We ran LDA on GaF3 [R-3m, rhombohedral] and found that its Voigt–Reuss–Hill shear modulus is 60.09 GPa, its aggregate Young's modulus Y (VRH) is 156.7 GPa, its VRH Poisson's ratio is 0.304, its polycrystalline P-wave velocity is 7.290 km s⁻¹, its transverse sound velocity vt of the polycrystalline aggregate is 3.870 km s⁻¹ and its θD from the mean sound velocity is 546.1 K. When V3W6Cr2 [C2/m] is calculated with PET-OMat-S (machine-learned potential), the Voigt–Reuss–Hill shear modulus is 98.32 GPa, the aggregate Young's modulus Y (VRH) is 261.2 GPa, the VRH Poisson's ratio is 0.328, the polycrystalline P-wave velocity is 5.243 km s⁻¹, the transverse sound velocity vt of the polycrystalline aggregate is 2.650 km s⁻¹ and the θD from the mean sound velocity is 361.4 K. We ran PET-OMAD-S (machine-learned potential) on Ir2Sb2SeS [P2_1, monoclinic] and found that its Voigt–Reuss–Hill shear modulus is 85.89 GPa, its aggregate Young's modulus Y (VRH) is 214.4 GPa, its Γ-point frequency of the computational cell's topmost phonon branch is 354.4 cm-1, its mixing enthalpy with respect to P213 IrSbSe and P213 IrSbS is 10.24 meV atom⁻¹, its VRH Poisson's ratio is 0.248 and its polycrystalline P-wave velocity is 4.877 km s⁻¹. We ran SOGGA on HgSe [Cmc2_1, orthorhombic] and found that its Voigt–Reuss–Hill shear modulus is 13.84 GPa, its aggregate Young's modulus Y (VRH) is 38.18 GPa, its VRH Poisson's ratio is 0.380, its polycrystalline P-wave velocity is 2.966 km s⁻¹, its transverse sound velocity vt of the polycrystalline aggregate is 1.307 km s⁻¹ and its θD from the mean sound velocity is 143.6 K. In the lab, HgSe (F-43m) shows a shear modulus of 14.8 GPa (isotropic average of measured elastic constants), a Poisson's ratio of 0.361 (isotropic average of measured elastic constants) and a Debye temperature of 151 K (from elastic constants, 10 MHz pulse-echo elastic constants).